Calculated properties

[r2SCAN] ZnInAsSe (space group #160), Cd atom occupying a Zn lattice site, 1 in 7: lattice constant a = 4.210 Å, lattice constant c = 20.48 Å, mean distance from the doped site to its 4 nearest neighbours = 2.683 Å, change in volume per atom = 1.434 %
[r2SCAN] BaAgSb (space group #187): lattice constant a = 4.848 Å, lattice constant c = 14.10 Å
[PBEsol] InGaSSe (space group #31): lattice constant a = 3.865 Å, lattice constant b = 4.501 Å, lattice constant c = 10.38 Å, density = 5.437 g/cm³, mean distance to the nearest neighbour = 2.455 Å, shortest distance between two atoms = 2.411 Å
[r2SCAN] Ta3W5 (space group #229): lattice constant a = 6.418 Å
[PBEsol] ScAu5 (space group C2/m): lattice constant a = 9.203 Å, lattice constant b = 4.068 Å, lattice constant c = 5.812 Å, density = 16.46 g/cm³, mean distance to the nearest neighbour = 2.870 Å, β of the conventional cell = 107.2 °
[r2SCAN] Rb3PdF5 (space group P4/mbm), O substituting for F (next to 4 Rb), 1 in 20: lattice constant a = 7.441 Å, lattice constant c = 6.397 Å, mean distance from the doped site to its 4 nearest neighbours = 2.787 Å, change in volume per atom = 0.529 %
[r2SCAN] Sr2Zn4GaSn3 (space group P-4m2), In substituting for Sn (4-fold site), 1 in 12: lattice constant a = 4.498 Å, lattice constant c = 11.44 Å, mean distance from the doped site to its 4 nearest neighbours = 2.696 Å, change in volume per atom = -0.222 %
[r2SCAN] LaY3Sc4O12 (space group Pm): lattice constant a = 5.485 Å, lattice constant b = 7.959 Å, lattice constant c = 5.741 Å
[r2SCAN] NaHgPbSb (space group #216): lattice constant a = 7.696 Å
[r2SCAN] Ti3TaGa2N2 (space group #156), Fe atom occupying a Ga lattice site (next to 6 Ga and 6 Ti), 1 in 8: lattice constant a = 2.999 Å, lattice constant c = 13.43 Å, mean distance from the doped site to its 12 nearest neighbours = 2.877 Å, change in volume per atom = -0.176 %
[HSE06] Ga14PbAl10N25 (space group P1): lattice constant a = 7.753 Å, lattice constant b = 9.496 Å, lattice constant c = 9.508 Å
[HSE06] SiN2 (space group Pa-3): lattice constant a = 4.419 Å, density = 4.318 g/cm³, mean distance to the nearest neighbour = 1.598 Å, mean distance from Si to its 6 nearest neighbours = 1.886 Å; vs lab value: a = 4.437 Å
[r2SCAN] TiTa2VC3 (space group #160): lattice constant a = 3.070 Å, lattice constant c = 29.70 Å
[r2SCAN] hexagonal yttrium disilicide: lattice constant a = 4.081 Å, lattice constant c = 3.981 Å; vs lab value: a = 3.83, c = 4.14 Å (diffraction)
[r2SCAN] L12 Pt3Sn (space group #221), Co atom occupying a Pt lattice site, 1 in 24: lattice constant a = 4.017 Å, mean distance from the doped site to its 12 nearest neighbours = 2.799 Å, change in volume per atom = -0.588 %
[r2SCAN] Fr2WOCl5 (space group #107): lattice constant a = 7.246 Å, lattice constant c = 10.78 Å, density = 4.830 g/cm³, mean distance to the nearest neighbour = 2.537 Å, shortest distance between two atoms = 1.703 Å
[r2SCAN] WMoIr3Co3 (space group #187), Fe atom occupying a Co lattice site, 1 in 9: lattice constant a = 5.367 Å, lattice constant c = 4.265 Å, mean distance from the doped site to its 12 nearest neighbours = 2.666 Å, change in volume per atom = 0.230 %
[r2SCAN+D3(BJ)] HfSn4Se10 (space group C2/m): lattice constant a = 14.08 Å, lattice constant b = 3.806 Å, lattice constant c = 14.71 Å
[PBEsol] Y5Ru2O12 (space group #12): lattice constant a = 12.24 Å, lattice constant b = 5.739 Å, lattice constant c = 7.297 Å, density = 5.699 g/cm³, mean distance to the nearest neighbour = 2.096 Å, β of the conventional cell = 107.5 °
[r2SCAN] MoPt4Ni3 (space group #12): lattice constant a = 5.413 Å, lattice constant b = 5.413 Å, lattice constant c = 7.925 Å
[r2SCAN] Hf5Ti2C7 (space group #2), Ta atom occupying a Hf lattice site (site 3 of 3), 1 in 10: lattice constant a = 3.218 Å, lattice constant b = 7.191 Å, lattice constant c = 7.867 Å, mean distance from the doped site to its 6 nearest neighbours = 2.255 Å, change in volume per atom = -0.934 %
[r2SCAN] AuSn2 (space group C2/c), Al substituting for Sn, 1 in 16: lattice constant a = 8.059 Å, lattice constant b = 8.085 Å, lattice constant c = 5.271 Å, mean distance from the doped site to its 8 nearest neighbours = 3.008 Å, change in volume per atom = -1.336 %
[r2SCAN] Ga4PAs3 (space group #8): lattice constant a = 26.02 Å, lattice constant b = 3.969 Å, lattice constant c = 6.872 Å
[r2SCAN] rutile germanium(IV) oxide (space group #136), Ir atom occupying a Ge lattice site, 1 in 16: lattice constant a = 4.417 Å, lattice constant c = 2.893 Å, mean distance from the doped site to its 6 nearest neighbours = 1.968 Å, change in volume per atom = 1.071 %